Computed values

orthorhombic GeS in Pnma by HLE16 → theoretical E_gap 1.78 eV [expt.: band gap = 1.56 eV (orthorhombic layered alpha-GeS, 300 K, optical absorption)]
Al2TeO6 in P-31m, +3% biaxial strain in the (11-20) plane by LDA → theoretical E_gap 1.53 eV
hexagonal Pd₂Co₃In₃ in P6̄2m, hexagonal by GGA-PBEsol → theoretical E_gap 0.00 eV
monoclinic InB₃P₃As in Cm, monoclinic, +1% biaxial strain in the (001) plane, other dimensions held by GGA-PBEsol → theoretical E_gap 0.00 eV
HgTe in P63/mmc, at 2 GPa by optPBE-vdW → theoretical E_gap 0.00 eV [expt.: HgTe (F-43m) at ambient pressure: band gap = 0 eV (a semimetal, at an unstated temperature)]
Ta5WCo6 in Immm by HSEsol → theoretical E_gap 0.00 eV
wurtzite InP in P63mc, -2.4% biaxial strain in the (10-10) plane by r²SCAN → theoretical E_gap 1.22 eV [expt.: InP (P63mc): band gap = 1.42 eV (nanostructure, 300 K, photoluminescence)]
hexagonal HfSe in P6₃/mmc, hexagonal by HSEsol → theoretical E_gap 0.00 eV
orthorhombic TaCo₆Si₅ in Cmmm, orthorhombic, at 6 GPa by HISS → theoretical E_gap 0.00 eV
tetragonal CrSb₂O₆ in P4₂/mnm, tetragonal by HSE → theoretical E_gap 0.00 eV
4Hc-TaSe2 in P63mc, +1% biaxial strain in the (0001) plane, other dimensions held by HSE06+D3(BJ) → theoretical E_gap 0.00 eV [expt.: unstrained TaSe2 (phase not stated): band gap = 0 eV (a metal, no gap)]
orthorhombic SiCl₂F₃At in Cmce, orthorhombic, at 0.5 GPa by rVV10 → theoretical E_gap 1.51 eV
BiTaO4 in I41/amd by LC-ωPBE → theoretical E_gap 8.93 eV [expt.: BiTaO4 (P-1): band gap = 3.06 eV (powder, UV-vis diffuse reflectance)]
monoclinic IrTeBr in C2/m, monoclinic by HSE06+D3(BJ) → theoretical E_gap 1.50 eV
tetragonal LiTaPt₂ in P4/mmm, tetragonal by HSE → theoretical E_gap 0.00 eV
Mn3N2 in I4/mmm, +1.5% uniaxial strain along [001] by GGA-PBEsol (remark: not the ground state) → theoretical E_gap 0.00 eV